Computed values

Au2O3 [Fdd2], (010) surface plane, 9.6 Å thick film | DFT-PBEsol | VBM depth below vacuum: 6.56 eV
wurtzite ZnO [P63mc], (10-10) surface plane, 11.2 Å thick film | DFT-PBEsol | VBM depth below vacuum: 5.85 eV; vs observed: ionisation energy = 8 eV ((10-10) face)
WMoSe4 [Pm], sheet, 2 layers | DFT (LDA) (remark: doubtful) | VBM depth below vacuum: 5.27 eV
Cu2O [Pn-3m], (111) surface, 12.2 Å film | DFT (LDA) | VBM depth below vacuum: 4.77 eV; vs observed: ionisation energy = 5.78 eV ((111) face, 90 K, 6 eV laser photoemission)
ZnSnTe2 [R3m], two-dimensional crystal, 1-layer-thick film | PBE+D3(BJ) (remark: doubtful) | VBM depth below vacuum: 5.60 eV
BiSbSeTe2, two-dimensional crystal | DFT-HSE06 (remark: doubtful) | VBM depth below vacuum: 5.62 eV
TaCrO4 [I41md], (110) surface plane, 7.0 Å thick film | DFT-HSE06 | VBM depth below vacuum: 8.13 eV
ordered Mg0.5Zn0.5O [Cm], (010) surface plane, 8.2 Å thick film | DFT-PBEsol | VBM depth below vacuum: 5.72 eV
wolframite-type WMgO4, (001) surface plane, 7.4 Å thick film | HSE06@PBE | VBM depth below vacuum: 8.12 eV
cubic BaCl2, (111) surface plane, 8.5 Å thick film | PBE0@PBE | VBM depth below vacuum: 8.48 eV
ordered CdS0.6Se0.4 [R3m], (11-20) surface plane, 6.4 Å thick film | MS2 | VBM depth below vacuum: 5.96 eV
rutile-type SiO2, (100) surface plane, 19.0 Å thick film | HSE06@PBE | VBM depth below vacuum: 9.76 eV; vs observed: SiO2 (amorphous): ionisation energy = 9.4 eV
zinc-blende ZnS [F-43m], (110) surface, 5.7 Å film | HSE06@PBE | VBM depth below vacuum: 6.82 eV; vs observed: ionisation energy = 7.5 eV ((110) face, photoemission)
Bi2Sb2SeTe5 [C2/m], sheet, 1 layer | PBE+D3(BJ) | VBM depth below vacuum: 5.13 eV
SiHfO4 [P4/nbm], (100) surface plane, 7.5 Å thick film | revPBE | VBM depth below vacuum: 7.29 eV
Sr3As4 [Fdd2], (010) surface plane, 4.4 Å thick film | DFT-PBEsol | VBM depth below vacuum: 3.44 eV
InBiSe2Te [R3m], two-dimensional crystal, layer count 2 | PBE+D3(BJ) (remark: doubtful) | VBM depth below vacuum: 5.29 eV
AlAuAsBr [Cc], (010) surface plane, 9.1 Å thick film | DFT-PBEsol | VBM depth below vacuum: 5.30 eV
anhydrite-type NaO4Cl, (001) surface plane, 7.1 Å thick film | DFT-PBEsol | VBM depth below vacuum: 7.65 eV
CsCaBr3 [P63/mmc], (10-10) surface, 13.4 Å film | DFT-r2SCAN | VBM depth below vacuum: 6.39 eV
Ge2Si [Cmcm], (001) surface plane, 16.4 Å film with H-terminated surfaces | DFT-PBE | VBM depth below vacuum: 4.29 eV
zinc-blende GaN [F-43m], (110) surface, 4.8 Å film | DFT-r2SCAN | VBM depth below vacuum: 5.77 eV; vs observed: GaN (P63mc): ionisation energy = 7.5 eV (p-type; sum of electron affinity and band gap)
WSSe [P-3m1], two-dimensional crystal, layer count 2 | HSE06@PBE | VBM depth below vacuum: 4.68 eV
ZrSSe [P-3m1], two-dimensional crystal, layer count 2 | PBE0@PBE | VBM depth below vacuum: 6.64 eV